DFT results

| Crystal | Space group | System | Theory | Remark | Result | expt. |
|---|---|---|---|---|---|---|
| SrNiRuGe2 | I-4m2 | +3% biaxial strain in the (001) plane | MACE-MPA-0 (machine-learned potential) | - | atomic volume 19.5 A^3/atom | - |
| Li2TlI3 | P-4m2 | at 3 GPa | r2SCAN | without LO-TO splitting | highest Γ-point phonon frequency 409 cm^-1 | - |
| Be2CuAlTe4 | I-42m | at 3 GPa | r2SCAN | - | static dielectric constant 9.0 | - |
| VGaCo2 | P4/mmm | - | r2SCAN | - | magnetic moment 0.50 μ_B/atom | VGaCo2 (L2_1 cubic full Heusler, Fm-3m): saturation moment per atom = 0.4825 μB (0 K, vibrating sample magnetometry) |